{"formula": "gallium monosulfide", "case": "nanosheet, uniaxial ΔL/L0 = -0.5% along the in-plane direction orthogonal to a shortest lattice vector", "xc": "r2SCAN", "electron affinity [eV]": 3.74}
{"formula": "Ti4V3MoN4", "sg": "Pmm2, orthorhombic", "case": "under biaxial strain of -1.5% in the (010) plane", "xc": "PBEsol", "cell length a [angstrom]": 3.868, "lattice constant b [angstrom]": 4.221, "c-axis lattice parameter [angstrom]": 8.392, "density [g/cm^3]": 6.015, "avg. NN distance rNN [angstrom]": 1.961, "min. N–1NN distance [angstrom]": 1.938}
{"formula": "KGdIr2S6", "sg": "P4/mmm", "xc": "PET-OMat-S (machine-learned potential)", "elastic stiffness constant C44 [GPa]": 22.30, "Poisson's ratio νH in the Hill approximation": 0.362, "polycrystalline longitudinal elastic wave velocity vl [km/s]": 4.648, "polycrystalline transverse sound velocity [km/s]": 2.162, "θD^el [K]": 265.4}
{"formula": "CuPt-type In0.5Ga0.5As", "xc": "SCAN", "remark": "doubtful: it includes the strain energy of another functional's geometry", "formation enthalpy [eV atom⁻¹]": -0.31}
{"formula": "HfZrNbN3", "sg": "P-3m1, trigonal", "case": "P-3m1 chemical order, 33% hetero-pairs", "xc": "SCAN", "remark": "doubtful: it includes the strain energy of another functional's geometry", "formation enthalpy [eV atom⁻¹]": -1.68}
{"formula": "Pt4Ni4GeSi7", "sg": "Pm, monoclinic", "case": "under biaxial strain of -3.6% in the (001) plane", "xc": "PBE", "electronic DOS in a window of about ±0.4 eV centered on the Fermi energy [states/eV per atom]": 0.315, "total energy per atom referenced to zero strain [meV/atom]": 37.04, "average in-plane normal stress (+ tensile, − compressive) [GPa]": -12.09}
{"formula": "BaFe2PAs", "sg": "I4mm, tetragonal", "case": "under biaxial strain of -3% in the (110) plane", "xc": "PET-MAD-S 1.6 (machine-learned potential)", "total energy per atom referenced to zero strain [meV/atom]": 19.68, "average in-plane normal stress (+ tensile, − compressive) [GPa]": -5.842}
{"formula": "AgCuN", "sg": "Cmce", "xc": "PBEsol", "electronic DOS in a window of about ±0.4 eV centered on the Fermi energy [states/eV per atom]": 0.359, "ΔE relative to P63/mmc [meV/atom]": -122.8}
{"formula": "TaNb2V3N6", "sg": "Pm, monoclinic", "case": "-3% uniaxial strain parallel to [010]", "xc": "PBEsol", "cell volume per atom [Å³/atom]": 9.4}
{"formula": "NiCu2Zn", "sg": "P4/mmm, tetragonal", "case": "under biaxial strain of -1.6% in the (001) plane", "xc": "PBEsol", "out-of-plane strain ε⊥ for the (001) orientation [%]": 1.837}
{"formula": "NiAsSe", "sg": "Immm, orthorhombic", "xc": "PBEsol", "cell volume per atom [Å³/atom]": 17.7, "measured": "NiAsSe (P213): volume 16.66 Å³/atom (diffraction)"}
{"formula": "Ru5Pt3", "sg": "P-6m2, hexagonal", "case": "under biaxial strain of -2% in the (0001) plane", "xc": "PBEsol", "cell volume per atom [Å³/atom]": 13.6}
{"formula": "HfTaCN", "sg": "P3m1, trigonal", "xc": "PBEsol", "electronic DOS in a window of about ±0.2 eV centered on the Fermi energy [states/eV per atom]": 0.664, "mean Fermi velocity ⟨vF⟩ [10⁵ m/s]": 3.229}
{"formula": "WN", "sg": "P63mc", "case": "+3% shear strain between [0001] and [1-100]", "xc": "PBE", "electronic DOS in a window of about ±0.2 eV centered on the Fermi energy [states/eV per atom]": 0.690, "mean Fermi velocity ⟨vF⟩ [10⁵ m/s]": 3.789}
{"formula": "VW3", "sg": "Cmmm, orthorhombic", "case": "under biaxial strain of +2.4% in the (010) plane", "xc": "r2SCAN", "electronic DOS in a window of about ±0.2 eV centered on the Fermi energy [states/eV per atom]": 0.464, "mean Fermi velocity ⟨vF⟩ [10⁵ m/s]": 5.912, "average in-plane normal stress (+ tensile, − compressive) [GPa]": 9.717}
{"formula": "ordered Mg0.5Cd0.5S", "sg": "I-42d, tetragonal", "xc": "SevenNet-l3i5+D3(BJ) (machine-learned potential)", "cell volume per atom [Å³/atom]": 23.6}
{"formula": "BiGaN2", "sg": "R-3m, rhombohedral", "xc": "revPBE", "electronic DOS in a window of about ±0.2 eV centered on the Fermi energy [states/eV per atom]": 0.059}
{"formula": "CoAl2Cu", "sg": "P-6m2, hexagonal", "xc": "PET-OMat-S (machine-learned potential)", "bulk modulus B [GPa]": 125}
{"formula": "SiGe", "sg": "R-3m", "case": "+1% biaxial strain in the (10-10) plane", "xc": "PBE", "remark": "doubtful: the gap is so narrow that the bands may be inverted", "electron effective mass m* [m_0]": 0.04}
{"formula": "SrPb", "sg": "Cmcm, orthorhombic", "case": "+2% uniaxial strain parallel to [100]", "xc": "PBEsol", "electronic DOS in a window of about ±0.2 eV centered on the Fermi energy [states/eV per atom]": 0.433, "mean Fermi velocity ⟨vF⟩ [10⁵ m/s]": 4.365, "total energy per atom referenced to zero strain [meV/atom]": 1.982, "uniaxial normal stress (compression negative) [GPa]": 0.973}
{"formula": "V2MoO8", "case": "nanosheet", "xc": "PBE", "electron effective mass m* [m_0]": 0.95}
{"formula": "MgTiO3", "sg": "C2/m", "case": "+1% biaxial strain in the (001) plane", "xc": "rigid-ion Morse (force field)", "total energy per atom referenced to zero strain [meV/atom]": 1.295, "average in-plane normal stress (+ tensile, − compressive) [GPa]": 1.875}
{"formula": "HfSi2O6", "sg": "C222", "xc": "PET-OMat-S (machine-learned potential)", "cell volume per atom [Å³/atom]": 17.2}
{"formula": "ordered Ta0.6Nb0.4C", "sg": "C2/m, monoclinic", "xc": "PET-OMat-S (machine-learned potential)", "bulk modulus B [GPa]": 302}